Q: What does GGA-PBEsol give for cubic TiPdZn₂ (space group Fm3̄m, No. 225) (+0.8% strain applied along the [110] axis)?
A: The mass density is 8.384 g/cm^3, the mean NN distance is 2.633 Å, the minimum first-shell coordination distance d_min of Zn is 2.633 Å, the longest Zn–X distance (X = first-shell neighbor) is 2.641 Å and the average transverse strain is -0.282 %.

Q: What does r²SCAN give for rhombohedral MgZnSiGeO₆ (space group R3, No. 146) ((0001)-plane biaxial strain: +3%) (remark: doubtful)?
A: The hole conductivity effective mass (directional harmonic mean) is 3.139 m0.

Task: estimate the HSE result for H2CdO2 (space group P-3m1).
Answer: calculated band gap Eg 3.3 eV
Measurements on H2CdO2 (P-3m1) find a band gap of 4.45 eV (nanostructure, 40 nm, optical absorption).

Q: What does rVV10 give for trigonal Ga₂CCl₂ (space group P3̄m1, No. 164)?
A: The lowest Γ-point phonon frequency excluding acoustic modes (imaginary reported as negative) is 55.94 cm^-1.